DFT results

orthorhombic Al5Ga3N8 (#21), uniaxial strain ∥ [100]: -0.75%; DFT (PBEsol); volume 9 Å³ per atom
Na2LiMoO3F3 (R3); DFT (PBEsol); volume 12 Å³ per atom
Hf5S6Te4 (P3m1); r2SCAN+D3(BJ); volume 25 Å³ per atom
Ni7Pd2 (P-62m); DFT (PBEsol); volume 12 Å³ per atom
orthorhombic germanium diselenide (#43), biaxial ε_∥ = -1.2%, (100) plane; DFT (PBEsol); volume 28 Å³ per atom
cubic Cs2LiYI6 (#225); MS-PBEl; volume 46 Å³ per atom
monoclinic WMo2S2Se4 (#8), biaxial ε_∥ = -3.6%, (001) plane; PET-OMAD-S+D3(BJ) (machine-learned potential); volume 17 Å³ per atom
Zr6ZnSb2 (P-62m); DFT (PBEsol); volume 21 Å³ per atom
tetragonal lanthanum antimonide (#123); PET-OMat-S (machine-learned potential); volume 31 Å³ per atom; vs experimental value: LaSb (Fm-3m): volume = 34.35 Å³/atom (diffraction)
Nb2VPt (P42/mmc), no spin; OFR2; volume 16 Å³ per atom
imiterite (Ag2HgS2); r2SCAN meta-GGA; volume 21 Å³ per atom; vs experimental value: volume = 20.34 Å³/atom (diffraction)
δ-tungsten carbide, biaxial ε_∥ = -1.5%, (11-20) plane; PET-MAD-S 1.6 (machine-learned potential); volume 10 Å³ per atom; vs experimental value: unstrained WC (P-6m2): volume = 10.32 Å³/atom (diffraction)
tetragonal Mn3Co4Ga (#123); SevenNet-l3i5 (machine-learned potential); volume 12 Å³ per atom
monoclinic Mg4Zr4CuPd7 (#8); SevenNet-0 (machine-learned potential); volume 18 Å³ per atom
rhombohedral In6WO12 (#148), biaxial ε_∥ = +0.75%, (11-20) plane; DFT (PBEsol); volume 12 Å³ per atom; vs experimental value: unstrained In6WO12 (R-3): volume = 12.19 Å³/atom (diffraction)
tetragonal CaMgSb (#139), uniaxial strain ∥ [001]: -2%; r2SCAN meta-GGA; volume 26 Å³ per atom
Fe6Al5Ge (Cmmm); DFT (PBEsol); volume 11 Å³ per atom
triclinic C8H20Cu2I2N4S4 (#2), biaxial ε_∥ = +0.75%, (010) plane; HSE06+D3; volume 13 Å³ per atom; vs experimental value: unstrained C8H20Cu2I2N4S4 (P-1): volume = 12.75 Å³/atom (296 K, diffraction)
orthorhombic In3Ga2N3Sb2 (#44); SevenNet-0 (machine-learned potential); volume 20 Å³ per atom
Cr4Ge2CN (P-3m1), spins alternating (11-20) planes; DFT (PBEsol); volume 11 Å³ per atom
monoclinic VAu4 (#12); HSE06 hybrid DFT; volume 17 Å³ per atom
rhombohedral Co2In2Cu (#160); MACE-MPA-0 (machine-learned potential); volume 16 Å³ per atom
hexagonal Ti3Pd3Si2Ge (#174); DFT-LDA; volume 14 Å³ per atom
trigonal Li3AgLu4Se8 (#164); DFT (PBEsol); volume 22 Å³ per atom
rhombohedral Cs4Hg4Tl4BiSb3 (#160); DFT (PBEsol) (remark: doubtful: the cell's symmetry or starting geometry may have kept it from a lower structure); volume 38 Å³ per atom
trigonal In3As2Sb (#164), uniaxial strain ∥ [0001]: +1.2%; DFT (PBEsol); volume 24 Å³ per atom
monoclinic Fe3Ru2Pt4Ni3 (#10); DFT (PBEsol) (remark: not the ground state); volume 13 Å³ per atom
C3H6N2S (P21/c), at 2 GPa; DFT-LDA; volume 8 Å³ per atom; vs experimental value: C3H6N2S (P21/c) at ambient pressure: volume = 9.55 Å³/atom (120 K, diffraction)
Cd3Be5S4Se4 (P3m1), at 16 GPa; MACE-MPA-0 (machine-learned potential); volume 17 Å³ per atom
CdMgSe2 (Pmmn); r2SCAN+rVV10; volume 27 Å³ per atom
La2Ag2AlInGa4 (Pmm2); HSE06 hybrid DFT; volume 22 Å³ per atom
tetragonal TiPt2Al (#123); HSE06 hybrid DFT; volume 15 Å³ per atom